Simulation summary

Task: estimate the r2SCAN meta-GGA result for SrIrV2O8 [P-3m1].
Answer: volume 14.7 Å³/atom

Q: What does r2SCAN meta-GGA give for TiPd9Sn2 [P4/mmm]?
A: The volume is 15.6 Å³/atom.

Q: What does r2SCAN meta-GGA give for Ba2 Li2 S5 U1 [No. 12]?
A: The volume is 24.6 Å³/atom.

Task: estimate the r²SCAN+rVV10 result for C5H4N2O3S2 [P-1].
Answer: volume 10.7 Å³/atom
Measurements on it find a volume of 11.38 Å³/atom (293 K, diffraction).

Task: estimate the r2SCAN meta-GGA result for Ag4 F7 Pd1 [No. 1].
Answer: volume 14.3 Å³/atom

Task: estimate the r²SCAN+rVV10 result for Cs1 Eu1 S4 V1 [No. 11].
Answer: volume 27.7 Å³/atom

Task: estimate the r²SCAN+rVV10 result for Br1 Cu2 I2 Rb1 [No. 11].
Answer: volume 30.7 Å³/atom

Q: What does r2SCAN meta-GGA give for Fe1 Zn3 Zr2 [No. 166]?
A: The volume is 16.3 Å³/atom.

Task: estimate the r²SCAN+rVV10 result for TiSnS4 [P2/m].
Answer: volume 21.4 Å³/atom

Q: What does r2SCAN meta-GGA give for NbV2WMo5 [Cmc21]?
A: The volume is 15.3 Å³/atom.

Task: estimate the r²SCAN+rVV10 result for Br6 In1 Li1 Mg1 [No. 163].
Answer: volume 26.7 Å³/atom

Q: What does r2SCAN meta-GGA give for Cs1 O12 P3 Zr2 [No. 167]?
A: The volume is 14.9 Å³/atom.
In the lab, it shows a volume of 14.69 Å³/atom (diffraction).